SCAN gives tetragonal AgGa3As2Se2 in P-4m2, #115 a volume of 23.7 Å³/atom. DFT-HSE06 gives Cs2Na2OAt2 in I4/mmm a lowest optical phonon at the zone centre (negative if imaginary) of -96.12 cm⁻¹. AM05 predicts that trigonal Ba3S2Te in P-3m1, #164 has an elastic Debye temperature of 217.0 K. DFT-HSE06 gives In4P3Bi in P-43m a volume of 28.4 Å³/atom. DFT-PBEsol predicts that Co4PtNi in P6/mmm (at 9 GPa) has a volume of 11.0 Å³/atom. DFT-r2SCAN predicts that rhombohedral CdZn3SiO6 in R3m, #160 has a density of 5.776 g/cm³, a mean distance to the nearest neighbour of 1.933 Å, a lattice constant a of 3.178 Å, a lattice constant c of 42.65 Å and a mean distance from the Si site to its 7 nearest neighbours of 1.980 Å. DFT-PBEsol predicts that tetragonal GaB2N2P in I-4m2, #119 (-1.2% biaxial strain in the (001) plane) has a volume of 9.4 Å³/atom. DFT-HSE06 gives D022 tantalum trialuminide in I4/mmm, #139 (+2.25% shear strain between [100] and [001]) a density of states within about 0.2 eV of the Fermi level of 0.107 states/eV per atom, an energy relative to the unstrained cell of 2.856 meV/atom and a shear stress of 2.596 GPa. HSE12 gives rhombohedral ordered In0.6Al0.4As0.2Sb0.8 in R3m, #160 (at 0.5 GPa) a theoretical band gap of 0.57 eV. r2SCAN+D3(BJ) gives cubic Ge3P4 in P-43m, #215 (on the lattice of Si3P4) a density of states within about 0.2 eV of the Fermi level of 0.066 states/eV per atom. DFT (LDA) predicts that RaAuOF in P4/nmm has a formation energy of -1.90 eV/atom. r2SCAN+D4 predicts that Ga3Al2Bi3Sb2 in C2 has a theoretical band gap of 0.00 eV. SG4 predicts that tetragonal TiPtPd in P4/nmm, #129 has a density of states within about 0.2 eV of the Fermi level of 0.618 states/eV per atom. DFT-PBEsol predicts that monoclinic ordered Cd0.25Hg0.25Zn0.5Te0.75Se0.25 in Cm, #8 has a shear modulus (Hill average) of 18.42 GPa, a Young's modulus (Hill average) of 48.97 GPa, a highest zone-centre vibration of the computed cell of 185.4 cm⁻¹, an energy of mixing from CdHgZn2Se4 and CdHgZn2Te4 in the P-42m structure of 11.72 meV/atom, a Poisson's ratio (Hill average) of 0.329 and a longitudinal speed of sound in a polycrystal of 3.369 km/s. PBE0-1/3 gives tetragonal ordered NaIn0.5Ga0.5Se2 in I-4, #82 a volume of 28.5 Å³/atom. DFT-PBEsol predicts that hexagonal titanium monoarsenide in P-6m2, #187 (-3% biaxial strain in the (0001) plane, other dimensions held) has a lowest optical phonon at the zone centre (negative if imaginary) of 274.5 cm⁻¹. PET-OMat-S (machine-learned potential) predicts that monoclinic Cu10InSn in C2/m, #12 has a lowest optical phonon at the zone centre (negative if imaginary) of 58.03 cm⁻¹. evGW@r2SCAN predicts that orthorhombic cadmium zirconate in Pnma, #62 (on the lattice of CaZrO3) has a theoretical smallest direct gap of 4.016 eV. DD-RSH-CAM predicts that triclinic ordered ZnSn0.25Ge0.75N2 in P1, #1 has a theoretical band gap of 3.18 eV. DFT-r2SCAN gives orthorhombic Ti3MoIr2 in Cmmm, #65 a density of states within about 0.2 eV of the Fermi level of 0.369 states/eV per atom. DFT-HSE06 gives W3Te4S2 in P1 a theoretical band gap of 1.33 eV. DFT-r2SCAN predicts that wurtzite aluminium nitride in P6_3mc, #186 (-2.4% biaxial strain in the (11-20) plane) has a volume of 10.1 Å³/atom. Measurements on unstrained AlN (P63mc) find a volume of 10.43 Å³/atom (diffraction). PET-OMat-S (machine-learned potential) predicts that rhombohedral KSrP in R-3m, #166 has a bulk modulus of 26 GPa. PBEsol+DMFT predicts that monoclinic Zr2CrMnFe2 in C2/m, #12 has a largest lasting moment of a d shell in the paramagnet of 1.720 μB, a largest instantaneous moment of a d shell of 2.631 μB and a mass enhancement of the quasiparticles of 2.362.